* TaSeS (P-3m1, No. 164): r²SCAN+rVV10 volume 20.9 Å^3/atom
* Pd0.5Pt1.5Al3 (P-3m1, No. 164), configurationally random alloy: r²SCAN volume 15.9 Å^3/atom
* Mn2FeMoO6 (P1): r²SCAN+U volume 11.0 Å^3/atom
* ThHTeBr (R3m, No. 160): r²SCAN+rVV10 volume 26.4 Å^3/atom
* CaSn0.125V0.875O3 (Pnma, No. 62), configurationally random alloy: r²SCAN+U volume 11.0 Å^3/atom
* Ba2Zn3As2O2 (I4/mmm, No. 139): r²SCAN volume 19.2 Å^3/atom
* 1T-tantalum(IV) selenide (P-3m1, No. 164): r²SCAN+rVV10 volume 22.1 Å^3/atom; vs experimental value: TaSe2 (P63/mmc): volume 21.58 Å³/atom (diffraction)
* Fe1.75Ga0.25O3 (R-3c), random alloy: r²SCAN+U volume 10.1 Å^3/atom
* SrN0.5O1.5 (I4/mmm, No. 139), configurationally random alloy: r²SCAN volume 14.8 Å^3/atom
* MoNiP (P-62m, No. 189): r²SCAN volume 12.1 Å^3/atom; vs experimental value: volume 12.24 Å³/atom (diffraction)
* CuAl0.5Ga0.5S2 (I-42d), random alloy: r²SCAN volume 18.5 Å^3/atom
* Sn2Cl3F (C2/m, No. 12): r²SCAN+rVV10 volume 26.2 Å^3/atom
* GaOF (Pmmn, No. 59): r²SCAN+rVV10 volume 10.6 Å^3/atom
* vysotskite (palladium(II) sulfide): r²SCAN volume 17.4 Å^3/atom; vs experimental value: volume 17.07 Å³/atom (diffraction)
* V1.75Ta0.25O5 (C2/c, No. 15), configurationally random alloy: r²SCAN volume 10.5 Å^3/atom
* Ti5TaC6 (C2/m, No. 12): r²SCAN volume 10.3 Å^3/atom
* Ti0.5Mg0.5B2 (P6/mmm), random alloy: r²SCAN volume 9.0 Å^3/atom
* Ca2CuFeO3Se (P4/nmm, No. 129): r²SCAN volume 14.1 Å^3/atom
* CeYC2Cl2 (Cm, No. 8): r²SCAN+rVV10 volume 20.7 Å^3/atom
* Sr0.375Ca0.625SiO3 (P-1, No. 2), configurationally random alloy: r²SCAN volume 13.1 Å^3/atom
* gadolinium copper oxide (Gd2CuO4) (Cmce, No. 64): r²SCAN volume 12.9 Å^3/atom; vs experimental value: Gd2CuO4 (I4/mmm): volume 12.75 Å³/atom (diffraction)
* Cu5Cr2O10 (P-1, No. 2): r²SCAN volume 12.0 Å^3/atom
* TlBr3Cl (P1, No. 1): r²SCAN+rVV10 volume 34.2 Å^3/atom
* Ti0.75Sn0.25S2 (Fd-3m), random alloy: r²SCAN volume 20.9 Å^3/atom